Simulation summary

compound & space group & case & theory & remark & result & expt. \\
\hline
ordered Sn$_{0.2}$Ge$_{0.8}$Se$_{0.8}$Te$_{0.2}$ & #160 & - & HSE06 & - & E$_f$ -0.18 eV atom⁻¹ & - \\
BeHgZnS3 & Imm2 & (100) surface, 7.4 Å film & r2SCAN+SOC & - & electron affinity (EA) 3.99 eV & - \\
CuGaS$_2$ (copper gallium sulfide) & #43 & - & r2SCAN & - & volume per atom 18.6 Å³/atom & CuGaS2 (I-42d): volume = 18.72 Å³/atom (diffraction) \\
Mg3V2O8 & Cmce & Na substituting for V, 1 in 4 & r2SCAN & - & calculated HOMO-LUMO gap 0.398 eV & - \\
Ag$_3$PTe$_4$ & #31 & (100) surface, 8.7 Å thin film & HISS & - & calculated E$_g$^dir 2.146 eV & - \\
HgI2 & - & neutral Hg vacancy in a sheet, 24-atom cell & HSE06 & doubtful & electron affinity (EA) 4.47 eV & - \\
Pd$_4$As & #114 & - & r2SCAN+SOC & - & density of states within about 0.2 eV of the Fermi energy 0.544 states/eV per atom & - \\
Hf$_2$Co$_2$Au & #127 & (100) surface, 3.5 Å thin film & HSE06 & - & density of states within about 0.2 eV of the Fermi energy 0.296 states/eV per atom; maximum site-projected spin moment 1.624 μB & - \\